Calculated properties

formula; space group; case; theory; calculated largest energy gap near the Fermi level [eV]; calculated highest occupied to lowest unoccupied eigenvalue gap [eV]; experiment
ordered Mg0.25Zn0.75O; #8; at a (11-20) biaxial strain of -2.4%; r2SCAN meta-GGA; 1.677; 1.677; Mg0.25Zn0.75O (alloy, wurtzite, P63mc): band gap 3.8 eV (film, 300 K, optical absorption)